Computed values

N5Nb3Ta2 [P-6m2, No. 187], O incorporated on the N sublattice (site 3 of 3), x_O = 6.67% by PBE => density of states within about 0.4 eV of the Fermi level 0.096 states/eV per atom
boron monophosphide (BP) [P63/mmc, No. 194], free-standing 2D crystal, 2 layers thick by HSE06 => computed band gap 0.82 eV [observed: bulk BP (adamantine, F-43m): band gap 2.0 eV (300 K)]
elemental iron (Fe), (111) thin film, thickness ≈ 8 Å, Ru substituted for the outermost Fe by PBEsol => density of states within about 0.2 eV of the Fermi level 1.190 states/eV per atom, spin polarisation near the Fermi level 7.44 %, largest spin moment on one atom 1.291 μB
InN2Sc [R-3m, No. 166], neutral Sc vacancy defect, periodic cell with 32 atoms by BLYP (remark: doubtful) => net spin moment of the cell 0.283 μB, largest spin moment on one atom 0.052 μB
AsAu3S3 [R3c, No. 161] by PET-MAD-S 1.6 (machine-learned potential) => formation energy -0.11 eV per atom
osmium(VI) oxide (OsO3) [Pm-3m, No. 221], Cl incorporated on the O sublattice, 1-in-24 replacement by r²SCAN (remark: doubtful) => substitution energy 1.90 eV
Al10InN12Y [P-1, No. 2] by LAK => energy of mixing from YAl5N6 and InAl5N6 in the C2/m structure -4.035 meV/atom
Ge3Si [P3m1, No. 156], neutral Ge vacancy defect (site 2 of 6), supercell size: 32 atoms, chemical potential limit: Ge-rich by PBE (remark: doubtful) => formation energy 2.04 eV
CuCr2S4 [I41/amd] by PBEsol => lattice constant a 6.845 Å, lattice constant c 9.681 Å
χ-Co3W, (0001) facet, 6.1 Å thick film by AM05 => density of states within about 0.2 eV of the Fermi level 1.100 states/eV per atom, spin polarisation near the Fermi level -56.23 %, largest spin moment on one atom 0.717 μB
HgTe, (110) film, about 7 Å thick, with Se for the outermost Te by PBE => electron affinity 4.85 eV
Nd2O2Sb [I4/mmm, No. 139] by PBE => lattice constant a 3.966 Å, lattice constant c 13.71 Å, density 6.812 g/cm³, mean distance to the nearest neighbour 2.564 Å, shortest distance between two atoms 2.307 Å [observed: a = 3.965 Å (single crystal, 293 K, single-crystal X-ray diffraction)]
Ge4SSe3 [Pm, No. 6], Sb incorporated on the Ge sublattice (site 1 of 4), x_Sb = 6.25% by vdW-DF-cx => computed widest gap near the Fermi level 0.515 eV, computed gap between filled and empty levels 0.000 eV [observed: GeS0.25Se0.75 (alloy, Pnma): band gap 1.27 eV (nanostructure, diffuse reflectance)]
PdNiBi2 [P-3m1], (11-20) surface, 6.4 Å film by PBE => computed band gap 0.00 eV
GeNiPt [I-4m2, No. 119], (100) facet, 9.7 Å thick film by PBEsol (remark: doubtful: it includes the strain energy of another functional's geometry) => surface energy 1.52 J/m²
Ga2N5SbScY [Imm2, No. 44] by PBE (remark: doubtful: it includes the strain energy of another functional's geometry) => energy of mixing from Sc2Ga2YN5 and Sb2Ga2YN5 in the I-4m2 structure 4.399 meV/atom